| crystal | symmetry | system | method | atomic volume [A^3/atom] | experiment |
|---|---|---|---|---|---|
| TaB | Cmcm | - | DFT-LDA | 10.9 | volume 11.21 Å³/atom (diffraction) |
| ScInAlN3 | P3m1 | +1% uniaxial strain along [0001] | PET-OMat-S (machine-learned potential) | 11.1 | - |
| ScAlN2 | P3m1 | - | revTPSS | 12.5 | - |
| CaNi2Si2 | I4/mmm | - | r2SCAN meta-GGA | 15.2 | - |
| hexagonal close-packed yttrium | - | - | AM05 | 31.6 | volume 33.18 Å³/atom (diffraction) |
| La2SbP | P4/mmm | - | DFT (PBE) | 31.5 | - |
| Y2ScGaN4 | R-3m | - | PET-OMAD-S (machine-learned potential) | 12.2 | - |
| hcp magnesium | P6_3/mmc | (0001) biaxial strain, ε = +0.5% | DFT (PBE) | 23.0 | unstrained Mg (P63/mmc): volume 23.24 Å³/atom (diffraction) |
| MoTaW2 | P4/mmm | - | PBE+rVV10L | 16.4 | - |
| B1 lead selenide | - | (001) biaxial strain, ε = -2.4% | GFN1-xTB (tight binding) | 24.8 | unstrained PbSe (Fm-3m): volume 28.67 Å³/atom (298 K, diffraction) |
| LuBi2O4I | P4/mmm | - | DFT-LDA | 17.1 | volume 17.89 Å³/atom (diffraction) |
| BeZnSeTe | P3m1 | - | DFT (PBEsol) | 22.1 | - |
| zinc-blende beryllium selenide | F-43m | pressure: 12 GPa | DFT (PBEsol) | 15.1 | - |
| rock-salt boron phosphide | - | - | PBE+D3 | 9.8 | BP (F-43m): volume 11.68 Å³/atom (diffraction) |
| B2 YAu | - | - | DFT (PBE) | 22.8 | volume 22.54 Å³/atom (diffraction) |
| zinc-blende ZnS | F-43m | - | DFT-LDA | 18.7 | volume 20.51 Å³/atom (diffraction) |
| Ga3AlN4 | I-42m | - | GFN1-xTB (tight binding) | 12.8 | - |
| chalcopyrite copper indium telluride | - | - | DFT (PBEsol) | 29.6 | volume 29.33 Å³/atom (diffraction) |
| InGaN2 | R-3m | - | optB86b-vdW | 11.2 | - |
| B2 RuZr | Pm-3m | - | r2SCAN meta-GGA | 17.3 | volume 17.16 Å³/atom (diffraction) |
| Ge3Si | P-4m2 | - | r2SCAN meta-GGA | 22.0 | - |
| Ca3AsCl3 | Pm-3m | - | PET-MAD-S 1.6 (machine-learned potential) | 27.1 | - |
| AlB2-type scandium diboride | - | - | DFT (PBE) | 10.0 | volume 10.08 Å³/atom (diffraction) |
| CuAu3 | Pm-3m | - | PET-OMAD-S (machine-learned potential) | 15.6 | volume 17.07 Å³/atom (diffraction) |
| RuCuAl2 | P4/mmm | - | PET-OMAD-S (machine-learned potential) | 13.0 | - |
| Li | Fm-3m | - | AM05 | 20.1 | volume 21.35 Å³/atom (diffraction) |
| AlBAs2 | P-4m2 | - | PET-OMAD-S (machine-learned potential) | 18.0 | - |
| GeSi3 | P3m1 | - | GFN1-xTB (tight binding) | 22.6 | - |
| GaBNP | P3m1 | (0001) biaxial strain, ε = +1.2% | MACE-MPA-0+D3(BJ) (machine-learned potential) | 12.0 | - |
| BSb | F-43m | - | PET-OMat-S (machine-learned potential) | 18.3 | - |
| ScAuGe | P6_3mc | - | DFT (PBE) | 19.0 | volume 18.34 Å³/atom (diffraction) |
| γ-vanadium dihydride | - | (001) biaxial strain, ε = -1.5% | vdW-DF-cx | 6.0 | unstrained VH2 (Fm-3m): volume 6.49 Å³/atom (diffraction) |